| Compound | Symmetry | System | Method | Remark | Result | lab value |
|---|---|---|---|---|---|---|
| Ba6SSe3Te2 | #12 | - | r2SCAN | - | volume 38.5 Å³ per atom | - |
| C5H9NO3S | P1 | at 1.5 GPa | r²SCAN+D3(BJ) | - | volume 8.3 Å³ per atom | C5H9NO3S (P1) at ambient pressure: volume 9.70 Å³/atom (298 K, diffraction) |
| PuFe3B2 | P6/mmm | - | MACE-MPA-0 (machine-learned potential) | without LO-TO splitting | top optical phonon 669 cm⁻¹ | - |
| Ca2Ni4AgBi3 | #115 | - | PBEsol | - | volume 20.1 Å³ per atom | - |
| AuBiTe | #15 | - | r2SCAN | - | elastic Debye temperature 143.8 K | - |
| Co3PtNi2 | P2/m | - | PBEsol | - | lowest optical phonon at the zone centre (negative if imaginary) 102.5 cm⁻¹ | - |
| Hf3VCo4 | #123 | -2% biaxial strain in the (001) plane | PBEsol | - | net moment 0.34 μB per atom | - |
| Hg4SnS5 | #166 | - | r2SCAN | - | density of states within about 0.2 eV of the Fermi level 0.225 states/eV per atom | - |
| Sr2SiPtO6 | #87 | - | PBEsol | - | volume 11.0 Å³ per atom | - |
| Pt6Ga8Si | #148 | - | SCAN+rVV10 | doubtful: it includes the strain energy of another functional's geometry | energy of formation -0.70 eV per atom | - |
| Ba3Sr3Ir3Al2Ga | #8 | +0.8% uniaxial strain along [010] | PBEsol | - | density of states within about 0.4 eV of the Fermi level 0.834 states/eV per atom; energy relative to the unstrained cell 0.116 meV/atom; uniaxial stress, positive in tension 0.172 GPa | - |
| Na6CdSn2 | C2/m | - | AM05 | - | volume 28.9 Å³ per atom | - |
| MnRh2In | #123 | - | r²SCAN+SOC | - | net moment 1.16 μB per atom | - |
| PtNi7 | #187 | - | r2SCAN | - | net moment 0.68 μB per atom | - |
| HfV2N | #36 | on the lattice of HfTi2N | r2SCAN | - | density of states within about 0.2 eV of the Fermi level 0.792 states/eV per atom | - |
| Eu3MgPt4 | P4/mmm | - | PBEsol | - | lowest optical phonon at the zone centre (negative if imaginary) 39.36 cm⁻¹ | - |
| AlBPSb | Pm | - | PBEsol+D3(BJ) | doubtful: the k-mesh, or the interpolation on it, may be too coarse | density of states within about 0.2 eV of the Fermi level 0.116 states/eV per atom | - |
| Fe5CoGa2 | Pbam | - | LAK | - | density of states within about 0.4 eV of the Fermi level 0.403 states/eV per atom; spin polarisation near the Fermi level -24.92 %; largest spin moment on one atom 2.823 μB | - |
| CoAl2Si2 | #12 | - | MACE-MPA-0 (machine-learned potential) | - | lowest optical phonon at the zone centre (negative if imaginary) 112.3 cm⁻¹ | - |
| TiIrCoCu | F-43m | - | r2SCAN | - | computed band gap 0.00 eV | - |
| Pb5HgSe6 | #12 | - | PET-OMAD-S (machine-learned potential) | - | volume 27.4 Å³ per atom | - |
| ordered Hf0.2Ti0.8Se2 | #164 | - | rev-vdW-DF2 | - | volume 22.2 Å³ per atom | - |
| CH3SiNO | #62 | on the lattice of CH3GeNO | r²SCANh+SOC | - | computed smallest direct gap 7.057 eV | - |
| Ca2NiGa3Al4 | #115 | - | PBEsol | - | energy of formation -0.36 eV per atom | - |
| WCo7 | #225 | +2% biaxial strain in the (001) plane | PBEsol | - | density of states within about 0.2 eV of the Fermi level 1.017 states/eV per atom; spin polarisation near the Fermi level -50.87 %; largest spin moment on one atom 1.831 μB; magnetocrystalline anisotropy (positive for an easy axis) -0.059 meV/atom; magnetocrystalline anisotropy per volume (positive for an easy axis) -0.856 MJ/m³; orbital moment of the most magnetic element 0.050 μB | - |
| C4Cl3CoO4Si | #146 | - | HSE06+D3 | - | density 1.956 g/cm³; mean distance to the nearest neighbour 1.469 Å; lattice constant a 10.01 Å; lattice constant c 8.969 Å; mean distance from the Si site to its 4 nearest neighbours 2.105 Å | - |
| B2 MgLa | Pm-3m | - | rVV10 | - | bulk modulus 37 GPa | - |
| ordered As2Te1.5S1.5 | #8 | +2.4% biaxial strain in the (001) plane, other dimensions held | HSE06+D3 | - | mean distance to the nearest neighbour 2.448 Å; shortest distance from Te to its first shell of neighbours 2.668 Å; longest distance from Te to its first shell of neighbours 3.083 Å | - |
| VReSe4 | Cm | at 4 GPa | LDA | - | density of states within about 0.2 eV of the Fermi level 0.399 states/eV per atom | - |
| C24H56BiI9N4 | #2 | - | PBEsol | - | lattice constant a 8.456 Å; lattice constant b 10.30 Å; lattice constant c 14.11 Å; density 2.476 g/cm³; mean distance to the nearest neighbour 1.273 Å | a = 8.535, b = 10.204, c = 14.076 Å (290 K, X-ray diffraction, on the paper's own axes) |
| MgIr2Pb2 | #59 | - | PET-MAD-S 1.6 (machine-learned potential) | - | shear modulus (Hill average) 44.14 GPa; Young's modulus (Hill average) 116.3 GPa; Poisson's ratio (Hill average) 0.318; longitudinal speed of sound in a polycrystal 3.509 km/s; transverse speed of sound in a polycrystal 1.813 km/s; elastic Debye temperature 221.3 K | - |
| SrHOF | #186 | +1.5% shear strain between [1-100] and [11-20] | PBEsol | - | mean electron mass 0.49 electron masses | - |